Simulation summary

Sc2Ni3ZnSb3 [Imm2] by r2SCAN+rVV10 -> formation energy -0.69 eV per atom
V2W10N13 [P4/mbm] by DFT-r2SCAN -> formation energy -0.57 eV per atom
Ba4Zn2O [P4/nmm] by DFT-r2SCAN -> formation energy -0.76 eV per atom
iron oxyfluoride [P2/m] by r2SCAN+U -> formation energy -2.10 eV per atom
Ir23Ge3O3 [P-1] by DFT-r2SCAN -> formation energy -0.22 eV per atom
MoRhSi2 [P21] by DFT-r2SCAN -> formation energy -0.53 eV per atom
Ge2MoO6 [C2/c] by r2SCAN+U -> formation energy -1.85 eV per atom
PbTcO3 [Cmc21] by DFT-r2SCAN -> formation energy -1.47 eV per atom
magnesium chloride [P42/mnm] by DFT-r2SCAN -> formation energy -2.14 eV per atom [experimental value: MgCl2 (R-3m): formation enthalpy = -641.4 kJ/mol (298 K, experimental value from the JANAF tables)]
alpha-copper(II) orthovanadate [P-1] by r2SCAN+U -> formation energy -1.64 eV per atom
vanadium pentoxide [Pnma] by r2SCAN+rVV10 -> formation energy -2.50 eV per atom [experimental value: V2O5 (Pmmn): formation enthalpy = -373 kcal/mol (298 K)]
BeGa2GeAs4 [I-42m] by DFT-HSE06 -> formation energy -0.34 eV per atom
Pd2CuAl3 [P-3m1] by DFT-r2SCAN -> formation energy -0.69 eV per atom
Ti3VO6 [Cc] by DFT-r2SCAN -> formation energy -3.04 eV per atom
Tl2Ba5Fe5(SO4)12 [P-1] by r2SCAN+U -> formation energy -1.96 eV per atom
Mg4As2Te [P63/mmc] by DFT-r2SCAN -> formation energy -0.83 eV per atom